Calculated properties

NiCu2Zn in P4/mmm, 6 GPa
functional: MS2
atomic volume: 11.0 Å³ per atom
measured: NiCu2Zn (P4/mmm) at ambient pressure: volume = 12.01 Å³/atom (diffraction)

Fe2Co7Ni in P3m1, +3% isotropic strain within the (0001) plane
functional: SevenNet-l3i5 (machine-learned potential)
atomic volume: 10.8 Å³ per atom

AgNbO3 in P4/mbm, +2% biaxial strain in the (001) plane
functional: MACE-MPA-0 (machine-learned potential)
atomic volume: 13.1 Å³ per atom
measured: unstrained AgNbO3 (Pbcm): volume = 12.15 Å³/atom (292 K, diffraction)

silver selenide in Pn-3m, 1.5 GPa
functional: MACE-MPA-0 (machine-learned potential)
atomic volume: 30.2 Å³ per atom
measured: Ag2Se (P212121) at ambient pressure: volume = 19.86 Å³/atom (290 K, diffraction)

Sn3Ge in P-4m2, -1.6% biaxial strain in the (001) plane
functional: PW91
atomic volume: 32.9 Å³ per atom

thiospinel copper thiochromite
functional: MACE-MPA-0 (machine-learned potential)
atomic volume: 17.3 Å³ per atom
measured: volume = 16.86 Å³/atom (diffraction)

Sn3SSe2 in Immm
functional: DFT-r2SCAN
atomic volume: 26.2 Å³ per atom

CoPd in P-6m2, +1.5% uniaxial strain parallel to [0001]
functional: EAM (force field)
atomic volume: 13.3 Å³ per atom

Rh3PtNi2Al6 in P4mm, -2.25% isotropic strain within the (001) plane
functional: DFT-PBEsol
atomic volume: 12.9 Å³ per atom

SbTe4 in P4/mcc
functional: vdW-DF-cx
atomic volume: 31.7 Å³ per atom

BaCaFeNbO6 in F-43m
functional: DFT-PBE
remark: not the ground state
atomic volume: 13.1 Å³ per atom

W2MoSi6 in C2/m
functional: DFT-PBE
atomic volume: 13.6 Å³ per atom

MoSeTe in P-6m2, +2.25% uniaxial strain along [1-100]
functional: PBE+D3(BJ)
atomic volume: 22.0 Å³ per atom

SnHfSi2O8 in Imm2
functional: SevenNet-0+D3(BJ) (machine-learned potential)
atomic volume: 10.1 Å³ per atom

In8P3NAs4 in R3m
functional: DFT-r2SCAN
atomic volume: 25.6 Å³ per atom

GeHfO3 in I4/m
functional: SevenNet-0 (machine-learned potential)
atomic volume: 16.9 Å³ per atom

cubic diamond (carbon), +4.5% uniaxial strain parallel to [001]
functional: DFT-r2SCAN
atomic volume: 5.9 Å³ per atom
measured: unstrained C (Fd-3m): volume = 5.67 Å³/atom (313 K, diffraction)

In6N5Sb in Cm
functional: DFT-r2SCAN
atomic volume: 18.1 Å³ per atom

TaNb2C3 in R32, +3% uniaxial strain parallel to [0001]
functional: revPBE
atomic volume: 11.9 Å³ per atom

CuAu-I ordered InGaAs2 in P-4m2, +0.8% isotropic strain within the (001) plane
functional: DFT-r2SCAN
atomic volume: 25.7 Å³ per atom

CdZnSc4O8 in F-43m
functional: DFT-PBEsol
atomic volume: 12.3 Å³ per atom

BaSrZrTiO6 in Pmmm
functional: CHGNet 0.3.0 (machine-learned potential)
atomic volume: 13.9 Å³ per atom

CoNi2Si6 in Immm, -2% uniaxial strain parallel to [010]
functional: DFT-PBEsol
atomic volume: 12.6 Å³ per atom

lithium iodide in P6_3/mmc
functional: RPBE+D3
atomic volume: 27.1 Å³ per atom
measured: LiI (Fm-3m): volume = 27.00 Å³/atom (diffraction)

tetragonal Ba122 in I4/mmm, +1% isotropic strain within the (001) plane
functional: PET-OMAD-S (machine-learned potential)
atomic volume: 19.1 Å³ per atom
measured: unstrained BaFe2As2 (I4/mmm): volume = 20.43 Å³/atom (293 K, diffraction)

Ru2GeSi in P21, +0.5% biaxial strain in the (001) plane
functional: PET-OMat-S (machine-learned potential)
atomic volume: 14.0 Å³ per atom

Ba2ZrTiO6 in P4/mmm, +2% isotropic strain within the (100) plane
functional: DFT-PBEsol
atomic volume: 14.0 Å³ per atom

PdAuSn8 in C222, +0.8% uniaxial strain parallel to [010]
functional: MACE-MPA-0 (machine-learned potential)
atomic volume: 25.4 Å³ per atom

AuZn3 in R-3m
functional: DFT-PBEsol
atomic volume: 14.9 Å³ per atom
measured: AuZn3 (Pm-3n): volume = 15.43 Å³/atom (diffraction)

Mg2H2GeO5 in Imm2
functional: DFT-PBEsol
atomic volume: 12.3 Å³ per atom

AuCu2Co in F-43m
functional: SevenNet-l3i5 (machine-learned potential)
atomic volume: 13.4 Å³ per atom

PbSiS4 in I-4, 6 GPa
functional: DFT-PBEsol
atomic volume: 20.8 Å³ per atom